Calculated properties

Crystal, Space group, System, Theory, Remark, Result, measured
O7 Pb3 Zr2, No. 139, pressure: 12 GPa, revPBE, -, harmonic average of the effective mass of holes over crystal directions 0.527 m0, -
Si11GeN16, P1, -, r2SCAN, doubtful, harmonic average of the effective mass of holes over crystal directions 1.396 m0, -
BiCrO3 (bismuth chromite), No. 155, -, PBE+U, -, harmonic average of the effective mass of holes over crystal directions 1.070 m0; largest local magnetic moment (spin contribution) 2.948 Bohr magnetons, "BiCrO3 (C2/c): ordered moment 2.55 μB (for Cr, by neutron diffraction)"
MoSeS (molybdenum sulfide selenide), No. 12, (100) plane strained biaxially by +1%, GFN1-xTB (tight binding), doubtful: it relaxed to a cell whose proportions differ from the given one's by over 8%, harmonic average of the effective mass of holes over crystal directions 1.337 m0; energy relative to the unstrained structure 1.993 meV/atom; average in-plane stress (σ_xx + σ_yy)/2 (tensile > 0) 1.643 GPa, -
ordered KLi4Ta0.5Nb0.5O5, No. 1, (010) plane strained biaxially by +1.6%, LDA, -, harmonic average of the effective mass of holes over crystal directions 2.237 m0; energy relative to the unstrained structure 2.639 meV/atom; average in-plane stress (σ_xx + σ_yy)/2 (tensile > 0) 2.870 GPa, -
ordered Sn0.5Ge0.5HfO4, No. 35, -, PBE, -, harmonic average of the effective mass of holes over crystal directions 1.897 m0, -
Ba2 O6 Sn1 Zr1, No. 123, -, WC, doubtful, harmonic average of the effective mass of holes over crystal directions 1.148 m0, -
NaBeAs, F-43m, -, mBJ, -, harmonic average of the effective mass of holes over crystal directions 0.296 m0, -
ordered Ge1.5Si1.5N4, No. 5, -, PBE, doubtful, harmonic average of the effective mass of holes over crystal directions 1.408 m0, -
GeSn3S5Se3, Pm, +0.8% biaxial strain in the (001) plane, LDA, "doubtful: the k-points may have missed a band edge, or a crossing of bands", harmonic average of the effective mass of holes over crystal directions 0.608 m0, -
Ag3 Cu1 I4, No. 215, (110) plane strained biaxially by +2.4%, PBE, -, harmonic average of the effective mass of holes over crystal directions 0.580 m0; energy relative to the unstrained structure 4.828 meV/atom; average in-plane stress (σ_xx + σ_yy)/2 (tensile > 0) 0.960 GPa, -
AlN (aluminum nitride), -, -, LDA, -, harmonic average of the effective mass of holes over crystal directions 0.679 m0; Hill-averaged shear modulus G_H 128.0 GPa; Young's modulus E in the Hill approximation 317.4 GPa; stiffness matrix element C11 393.9 GPa; stiffness matrix element C12 133.2 GPa, "shear modulus 127 GPa (typical polycrystalline ceramic, density 3.23 g/cm3), Young's modulus 350 GPa (hexagonal, ceramic), C11 410.5 GPa (single crystal, ultrasonic pulse-echo), C12 149 GPa (wurtzite, 298 K)"
Pb3ZrTi2O9, Pm, +3.6% biaxial strain in the (001) plane, PBEsol, -, harmonic average of the effective mass of holes over crystal directions 0.609 m0; energy relative to the unstrained structure 18.67 meV/atom; average in-plane stress (σ_xx + σ_yy)/2 (tensile > 0) 6.161 GPa, -
Cs1 F2 I1 Tl1, No. 44, -, PBEsol, -, harmonic average of the effective mass of holes over crystal directions 0.647 m0, -
ordered Sc0.4In0.4Ga0.2N, No. 8, shear strain of +4.5% between the [100] and [010] directions, PBEsol, doubtful, harmonic average of the effective mass of holes over crystal directions 0.490 m0, -
O1 S3 Tl2 Y2, No. 6, keeping the K2Y2S3O lattice, PBE, -, harmonic average of the effective mass of holes over crystal directions 0.448 m0, -
Cl6 Si1 Zn1, No. 143, -, r2SCAN, doubtful, harmonic average of the effective mass of holes over crystal directions 1.244 m0, -
Hf1 O6 Sn1 Zn2, No. 146, -, PBEsol, doubtful, harmonic average of the effective mass of holes over crystal directions 3.440 m0, -
cubic perovskite lead hafnate, -, -, BLYP, doubtful, harmonic average of the effective mass of holes over crystal directions 1.671 m0, -
Bi1 Ga1 O3, No. 167, -, r2SCAN, -, harmonic average of the effective mass of holes over crystal directions 0.991 m0, -
AlF3, Pm-3m, "-3% biaxial strain in the (001) plane, other dimensions held", PBEsol, doubtful, harmonic average of the effective mass of holes over crystal directions 2.470 m0, -
anhydrite (calcium sulfate), No. 63, -, optB88-vdW, -, harmonic average of the effective mass of holes over crystal directions 3.106 m0, -
In6 S1 Se5, -, "freestanding sheet, uniaxial strain of +1% parallel to the shortest primitive vector", r2SCAN, doubtful, harmonic average of the effective mass of holes over crystal directions 5.596 m0, -
SiO2 (silica), No. 139, pressure: 3 GPa, PBE, doubtful, harmonic average of the effective mass of holes over crystal directions 2.048 m0, -